DFT results

Formula; Space group; Case; Theory; Remark; Result; measured
FeRhNi; I4mm; -; SevenNet-l3i5 (machine-learned potential); doubtful: it relaxed to a cell whose proportions differ from the given one's by over 8%; "Voigt–Reuss–Hill shear modulus 66.84 GPa; aggregate Young's modulus Y (VRH) 186.6 GPa; elastic stiffness c11 373.7 GPa; elastic stiffness c12 204.6 GPa; elastic stiffness c13 310.6 GPa; elastic stiffness c33 432.8 GPa"; -
Cu₆InSn; Fm-3m; -; PET-OMat-S (machine-learned potential); without LO-TO splitting; highest phonon wavenumber at q = 0 (without LO–TO splitting) 212 cm^-1; -
TbMn₂B₂; I4/mmm; -; HSE06; not the ground state; "electronic DOS in a window of about ±0.2 eV centered on the Fermi energy 0.302 states/eV per atom; DOS spin polarization near EF -3.10 %; largest atomic spin magnetic moment 5.965 μB"; -
Mg₂SnGeN₄; Pmn2₁; uniaxially strained by -1% along [100]; r²SCAN; -; "strain energy per atom 1.009 meV per atom; applied uniaxial stress (σ > 0 for tension) -2.551 GPa"; -
SrFe₂O₆; P-31m; -; LDA; not the ground state; largest atomic spin magnetic moment 2.071 μB; -
Cu₃PS₄; P-43m; -; HSE06; -; mean atomic volume 17.6 Å3/atom; Cu3PS4 (Pmn21): volume 17.52 Å³/atom (diffraction)
SiGeTe₂I₂; P-1; -; HSE12s; -; calculated band gap 1.22 eV; -
stannite Cu₂HgSnS₄; -; uniaxially strained by -2% along [110]; HISS; -; calculated band gap 1.44 eV; unstrained Cu2HgSnS4 (I-42m): band gap 0.9 eV (powder, diffuse reflectance)
Mg₂ZnO₃; P3m1; under 6 GPa pressure; PET-OMat-S (machine-learned potential); -; mean atomic volume 11.7 Å3/atom; -
Ta2Ni; Fmmm; -; HSE06; -; lowest zone-centre optic mode frequency (negative when imaginary) 85.48 cm^-1; -
Cs₂Hg₃Pb₂S₈; P-1; -; MACE-MPA-0 (machine-learned potential); -; bulk modulus 14 GPa; -
KBr₂; C2/m; +4.5% biaxial strain parallel to (100); PBE0-1/3; without LO-TO splitting; highest phonon wavenumber at q = 0 (without LO–TO splitting) 196 cm^-1; -
Fe₃CoMn₂; P4/mmm; under 10 GPa pressure; LDA; doubtful; mean atomic volume 9.5 Å3/atom; -
ZnPb₃S₄; C2/m; -; r²SCAN; doubtful: it relaxed to a cell whose proportions differ from the given one's by over 8%; "lowest zone-centre optic mode frequency (negative when imaginary) -60.28 cm^-1; direction-averaged optical dielectric constant 9.657; zero-frequency electronic refractive index (directional average) 3.107"; -
Ca₃MoO₆; C2/m; -; PBEsol; -; "Voigt–Reuss–Hill shear modulus 53.31 GPa; aggregate Young's modulus Y (VRH) 140.0 GPa; Poisson's ratio from the Hill-averaged bulk and shear moduli 0.313; polycrystalline longitudinal sound velocity 6.987 km/s; polycrystalline transverse sound velocity 3.643 km/s"; -
MgSm₂Y; P4mm; -; r2SCAN+SOC; -; "electronic DOS in a window of about ±0.2 eV centered on the Fermi energy 2.434 states/eV per atom; largest atomic spin magnetic moment 5.676 μB; magnitude of the largest atomic orbital magnetic moment 0.732 μB"; -